crystal  case  method  calculated minimum direct band gap [eV]  measured
M'-yttrium tantalate  at the r2SCAN geometry  G0W0 from PBE  6.50  YTaO4 (C2/c): band gap 5.0 eV (transmittance)